First-principles data

- β′-Ni$_{2}$TiAl: OFR2 volume per atom 12.4 Å³/atom
- alpha-dysprosium sesquisulfide: optB88-vdW volume per atom 21.5 Å³/atom [measured: volume = 21.40 Å³/atom (diffraction)]
- orthorhombic Tb$_{4}$GaSbS$_{9}$ (Aea2): DFT (r2SCAN) volume per atom 22.2 Å³/atom [measured: volume = 21.94 Å³/atom (293 K, diffraction)]
- monoclinic Ba$_{3}$V$_{4}$O$_{13}$ (C2/c): BLYP (remark: it relaxed far from the starting structure) volume per atom 18.4 Å³/atom [measured: volume = 16.68 Å³/atom (diffraction)]
- L12 FePd$_{3}$: BEEF-vdW volume per atom 15.1 Å³/atom
- NASICON-type RbTi$_{2}$(PO$_{4}$)$_{3}$: optB88-vdW volume per atom 13.3 Å³/atom [measured: volume = 12.97 Å³/atom (295 K, diffraction)]
- Cu3SbSe4 (I-42m): MS2 volume per atom 22.4 Å³/atom [measured: volume = 22.59 Å³/atom (diffraction)]
- orthorhombic barium manganese tetrafluoride (Cmc2$_{1}$): BLYP volume per atom 17.1 Å³/atom [measured: volume = 15.93 Å³/atom (245 K, diffraction)]
- tetragonal Ba$_{9}$SrTi$_{10}$O$_{30}$ (P4): B3LYP volume per atom 13.5 Å³/atom
- orthorhombic BiCu$_{3}$S$_{3}$ (P2$_{1}$2$_{1}$2$_{1}$): PBE0 volume per atom 19.9 Å³/atom [measured: volume = 19.26 Å³/atom (diffraction)]
- chalcopyrite AgFeSe2 (I-42d): r2SCAN0 volume per atom 24.5 Å³/atom
- La3Se4 (I-43d): DFT (r2SCAN) volume per atom 26.9 Å³/atom [measured: volume = 26.56 Å³/atom (diffraction)]